Simulation summary

O10SnTi4 (P-42_1m)
functional: TASK
computed energy gap: 2.71 eV

perovskite-type YRh3B (Pm-3m)
functional: r2SCAN
computed energy gap: 0.00 eV
experimental value: band gap 0 eV (a metal, no gap)

γ-N3Nb4 (I4/mmm)
functional: r2SCAN
computed energy gap: 0.00 eV
experimental value: NbN0.75 (alloy): band gap 0 eV (metallic, no gap)

BeN24Ta8Zn15 (P1)
functional: r²SCANh
computed energy gap: 3.48 eV

DyOSi (R-3m)
functional: vdW-DF3-opt2
remark: 4f levels left out
computed energy gap: 0.65 eV

Al7InLa7O24Sc (Cm), non-spin-polarized
functional: r²SCANh
computed energy gap: 4.77 eV

KFeC6O6N3·4H2O (P2/c)
functional: r²SCAN+rVV10
computed energy gap: 0.70 eV

Cd2Cl5Rb (Cmcm)
functional: HSE06
computed energy gap: 4.21 eV

HfGeO4 (I41/a)
functional: an optimally tuned hybrid with spin-orbit coupling
computed energy gap: 7.04 eV

GaN4PZn2 (I-4)
functional: HSE06
computed energy gap: 3.94 eV

NdO8RbW2 (C2/c)
functional: DD-r²SCANH
remark: 4f levels left out
computed energy gap: 6.25 eV

Cu4InP10 (R3m)
functional: r2SCAN
computed energy gap: 0.00 eV

β-MgO4S
functional: HSE06
computed energy gap: 7.90 eV

GeSc2Te4 (Fd-3m)
functional: HSE06
computed energy gap: 0.87 eV

AgCl6ErRb2 (Fm-3m)
functional: HSE06
remark: 4f levels left out
computed energy gap: 5.14 eV

Al2Zr3 (P4/mbm)
functional: r2SCAN
computed energy gap: 0.00 eV
experimental value: Al2Zr3 (P42/mnm): band gap 0 eV (metallic, no gap)